DFT results

crystal; space group; case; lab value; method; cell volume per atom [Å³/atom]
NbPt7 intermetallic; Fm-3m; -; -; GGA-PBEsol; 15.2
ordered Ga0.25Al0.75P0.5As0.5; C2; -; -; r²SCAN; 21.6
potassium sodium manganese hydride KNaMnH6; F-43m; -; -; GGA-PBEsol; 12.8
InSb3S2Se2Te2; Cm; -; -; rev-vdW-DF2; 27.9
Al2In2NPAs2; Amm2; -; -; GGA-PBEsol; 21.2
molybdenum cobalt silicide MoCo3Si4; R3; biaxially strained by -3% in the (10-10) plane; -; GGA-PBEsol; 11.3
Zr2TiCo3Cu6 intermetallic; Fmmm; biaxially strained by +0.8% in the (001) plane; -; GGA-PBEsol; 12.8
CrB-type NbB; -; biaxially strained by +2.25% in the (001) plane; unstrained NbB (Cmcm): volume 11.39 Å³/atom (diffraction); rSCAN; 11.8
HfSTe; F-43m; -; -; mBEEF; 28.3
Ba2CaAu; Pmmn; -; -; GGA-PBEsol; 41.7
ordered SnSi0.5Ge2.5C; Cm; biaxially strained by -1% in the (001) plane; -; r²SCAN; 19.4
MnRhAgSn intermetallic; F-43m; -; -; r²SCAN; 16.6